Computed values

With HSE06, we obtain for SrNi2F6 (space group P-31m) an electronic permittivity of 2.17, a refractive index of 1.47, a birefringence of 0.027, a reflectance below the gap of 0.037 and an electronic polarisability of 8.36 Å³ per formula unit.

Calculations on RbClO3 (space group R3m) with r2SCAN yield an electronic permittivity of 2.39, an ionic permittivity of 3.00, a refractive index of 1.55, a birefringence of 0.114, a reflectance below the gap of 0.046 and an electronic polarisability of 6.55 Å³ per formula unit. Experimentally, it has a refractive index of 1.484 (powder, at 589 nm, along c, grain immersion in white light).